{"formula": "monoclinic Pb2SeSO6", "sg": "Pm", "xc": "DFT (LDA)", "computed energy band gap [eV]": 2.85}
{"formula": "diamond cubic Si", "sg": "Fd-3m", "xc": "DFT-HSE06", "computed energy band gap [eV]": 1.17, "experiment": "band gap = 1.12 eV (298 K, undoped)"}
{"formula": "4H-carborundum", "sg": "P63mc", "case": "(10-10) facet, 10.7 Å film, hydrogen-capped", "xc": "DFT-PBE", "computed energy band gap [eV]": 2.57, "experiment": "bulk SiC (4H, P63mc): band gap = 3.26 eV (below 5 K)"}
{"formula": "orthorhombic TiWO5", "sg": "Pmn21", "case": "(100) facet, 7.6 Å film", "xc": "revPBE", "computed energy band gap [eV]": 2.16}
{"formula": "Mg2Hg", "sg": "Pnma", "xc": "DFT-PBE", "computed energy band gap [eV]": 0.00, "experiment": "Mg2Hg (phase not stated): band gap = 0 eV (a metal, no gap)"}
{"formula": "cubic zinc telluride", "sg": "F-43m", "xc": "DFT-HSE06", "computed energy band gap [eV]": 2.38, "experiment": "band gap = 2.39 eV (2 K)"}
{"formula": "scheelite-type PbWO4", "sg": "I41/a", "case": "(001) surface, 14.9 Å film", "xc": "PBE0@PBE", "computed energy band gap [eV]": 5.05, "experiment": "bulk PbWO4 (I41/a): optical gap = 4.3 eV (exciton peak from polarized reflectivity)"}
{"formula": "MnSe", "sg": "Fm-3m", "case": "(001) surface, 5.2 Å film", "xc": "DFT-PBEsol", "remark": "not the ground state", "computed energy band gap [eV]": 0.00, "experiment": "bulk MnSe (NaCl type, Fm-3m): band gap = 2.5 eV"}
{"formula": "trigonal PdNiSi", "sg": "P3m1", "case": "(11-20) facet, 4.0 Å film", "xc": "DFT (LDA)", "computed energy band gap [eV]": 0.00}
{"formula": "rhombohedral TiGePTe2", "sg": "R3m", "case": "nanosheet, 3 layers", "xc": "r2SCAN+D3(BJ)-ATM", "computed energy band gap [eV]": 0.00}
{"formula": "monoclinic Ga2S2Se", "sg": "Cc", "case": "(010) facet, 6.6 Å film", "xc": "HSE06@PBE", "computed energy band gap [eV]": 2.95}
{"formula": "tetragonal PtNiSi2", "sg": "P4mm", "case": "(110) facet, 9.2 Å film", "xc": "r2SCAN+rVV10", "computed energy band gap [eV]": 0.00}